Simulation summary

Formula & Space group & Case & Method & Remark & Result & expt. \\
\hline
Rb2NaAlH6 & Fm-3m & - & SCAN0 & - & computed width of the largest electronic gap close to E$_{F}$ 4.332 eV; computed gap between the highest occupied and lowest unoccupied levels 4.332 eV & - \\
kesterite-type Cu$_{2}$ZnGeTe$_{4}$ & - & - & N12 & - & computed width of the largest electronic gap close to E$_{F}$ 0.406 eV; computed gap between the highest occupied and lowest unoccupied levels 0.000 eV & - \\
ZrSi$_{2}$O$_{6}$ & C2/c & As dopant on an O site (As$_\text{O}$) (site 3 of 3), 1 in every 24 substituted & HSE & - & computed width of the largest electronic gap close to E$_{F}$ 2.366 eV; computed gap between the highest occupied and lowest unoccupied levels 2.366 eV; net μ$_{spin}$ per cell 1 μ_B; largest local magnetic moment (spin contribution) 0.393 μ_B & - \\
HfGe$_{2}$Si$_{3}$N$_{8}$ & R-3m & Sn dopant on a Si site (Sn$_\text{Si}$), 1 in every 6 substituted & B1WC & - & computed width of the largest electronic gap close to E$_{F}$ 2.222 eV; computed gap between the highest occupied and lowest unoccupied levels 2.222 eV & - \\
AgCuZnSnTe$_{4}$ & I-4 & - & HSE & - & computed width of the largest electronic gap close to E$_{F}$ 0.436 eV; computed gap between the highest occupied and lowest unoccupied levels 0.436 eV & - \\
MnHfF$_{6}$ & R-3 & Nb dopant on a Hf site (Nb$_\text{Hf}$), 1 in every 4 substituted & r²SCAN+rVV10 & doubtful: it relaxed to a cell whose proportions differ from the given one's by over 8% & computed width of the largest electronic gap close to E$_{F}$ 1.551 eV; computed gap between the highest occupied and lowest unoccupied levels 0.685 eV & - \\
In3GaSe2S2 & Pm & As substituting for S (site 1 of 4), 1 in 8 & optPBE-vdW & - & computed width of the largest electronic gap close to E$_{F}$ 0.312 eV; computed gap between the highest occupied and lowest unoccupied levels 0.000 eV & - \\
Cs$_{2}$HfF$_{4}$Cl$_{2}$ & C2/m & - & HSE & - & computed width of the largest electronic gap close to E$_{F}$ 7.307 eV; computed gap between the highest occupied and lowest unoccupied levels 7.307 eV & - \\
Ca2Mg2CuP3 & P63/mmc & neutral P vacancy (7-fold site), 48-atom cell & RS-DDH & doubtful: the moment doesn't fit the electron count, so bands are partly filled on this k-mesh & computed width of the largest electronic gap close to E$_{F}$ 0.649 eV; computed gap between the highest occupied and lowest unoccupied levels 0.000 eV; net μ$_{spin}$ per cell 0.500 μ_B; largest local magnetic moment (spin contribution) 0.027 μ_B & - \\
monoclinic digallium trisulfide & - & Be dopant on a Ga site (Be$_\text{Ga}$) (site 2 of 2), 1 in every 12 substituted & r²SCAN+D3(BJ)-ATM & - & computed width of the largest electronic gap close to E$_{F}$ 2.259 eV; computed gap between the highest occupied and lowest unoccupied levels 0.000 eV & undoped Ga2S3 (monoclinic, Cc): band gap = 3.05 eV (single crystal, 300 K, thermoreflectance) \\
Sn$_{3}$Ge$_{4}$ & Cm & - & HSE & - & computed width of the largest electronic gap close to E$_{F}$ 0.218 eV; computed gap between the highest occupied and lowest unoccupied levels 0.218 eV & - \\
AgAlSe$_{2}$O$_{8}$ & C2/m & - & DSH & - & computed width of the largest electronic gap close to E$_{F}$ 6.182 eV; computed gap between the highest occupied and lowest unoccupied levels 6.182 eV & - \\
zinc-blende magnesium telluride & - & Na dopant on a Mg site (Na$_\text{Mg}$), 1 in every 16 substituted & SCAN+rVV10 & - & computed width of the largest electronic gap close to E$_{F}$ 2.874 eV; computed gap between the highest occupied and lowest unoccupied levels 0.000 eV & undoped MgTe (F-43m): band gap = 3.5 eV (quoted in the Experimental column of Table 1) \\
In3Al2N5 & R-3m & neutral In vacancy (site 1 of 2), 40-atom cell & HSE & - & computed width of the largest electronic gap close to E$_{F}$ 1.216 eV; computed gap between the highest occupied and lowest unoccupied levels 0.000 eV & Al0.40In0.60N (alloy, P63mc): optical gap = 2.3 eV (film, 298 K, apparent gap, high residual carrier concentration, optical transmittance) \\
Na$_{2}$TlSbI$_{6}$ & R3 & neutral I vacancy defect (Vac$_\text{I}$) (site 2 of 2), supercell of 30 atoms & HISS & - & computed width of the largest electronic gap close to E$_{F}$ 1.780 eV; computed gap between the highest occupied and lowest unoccupied levels 1.780 eV; net μ$_{spin}$ per cell 1 μ_B; largest local magnetic moment (spin contribution) 0.526 μ_B & - \\
Zn3Al2Se6 & R3 & - & PBEsol0 & - & computed width of the largest electronic gap close to E$_{F}$ 3.373 eV; computed gap between the highest occupied and lowest unoccupied levels 3.373 eV & - \\
β-nickelous oxalate & - & neutral Ni vacancy defect (Vac$_\text{Ni}$), supercell of 28 atoms & HSE & not the ground state & computed width of the largest electronic gap close to E$_{F}$ 1.515 eV; computed gap between the highest occupied and lowest unoccupied levels 0.333 eV; net μ$_{spin}$ per cell 4 μ_B; largest local magnetic moment (spin contribution) 1.578 μ_B & - \\
beta-distrontium silicate & P2$_{1}$/c & Ga dopant on a Si site (Ga$_\text{Si}$), 1 in every 4 substituted & r²SCAN & - & computed width of the largest electronic gap close to E$_{F}$ 3.874 eV; computed gap between the highest occupied and lowest unoccupied levels 0.937 eV & - \\
BaNCOI & Pnma & As dopant on a C site (As$_\text{C}$), 1 in every 8 substituted & vdW-DF2 & - & computed width of the largest electronic gap close to E$_{F}$ 1.912 eV; computed gap between the highest occupied and lowest unoccupied levels 0.351 eV & - \\
ilmenite-type ZnGeO3 & R-3 & Ir substituting for Zn, 1 in 8 & MS-B86bl & - & computed width of the largest electronic gap close to E$_{F}$ 1.437 eV; computed gap between the highest occupied and lowest unoccupied levels 0.000 eV & - \\
MgGeNb$_{2}$O$_{8}$ & Cm & Ti dopant on a Nb site (Ti$_\text{Nb}$) (site 2 of 2), 1 in every 8 substituted & HSE & doubtful: the run may have ended in a false, metastable or unconverged electronic or spin state & computed width of the largest electronic gap close to E$_{F}$ 4.686 eV; computed gap between the highest occupied and lowest unoccupied levels 0.000 eV; net μ$_{spin}$ per cell 0.000 μ_B; largest local magnetic moment (spin contribution) 0.000 μ_B & - \\
stannite-type CZGeS & - & - & N12 & - & computed width of the largest electronic gap close to E$_{F}$ 0.723 eV; computed gap between the highest occupied and lowest unoccupied levels 0.723 eV & band gap = 2.25 eV (stannite, 300 K, direct) \\
MgCd$_{5}$STe$_{5}$ & P3m1 & neutral S-on-Te antisite defect (S$_\text{Te}$) (site 2 of 5), supercell of 36 atoms & HSE & - & computed width of the largest electronic gap close to E$_{F}$ 1.476 eV; computed gap between the highest occupied and lowest unoccupied levels 1.476 eV & - \\
cubic Y2O3 & Ia-3 & Pb substituting for Y (site 1 of 2), 1 in 16 & HSEsol & - & computed width of the largest electronic gap close to E$_{F}$ 2.773 eV; computed gap between the highest occupied and lowest unoccupied levels 0.942 eV; net μ$_{spin}$ per cell 1 μ_B; largest local magnetic moment (spin contribution) 0.223 μ_B & undoped Y2O3 (Ia-3): band gap = 5.6 eV (approximate value) \\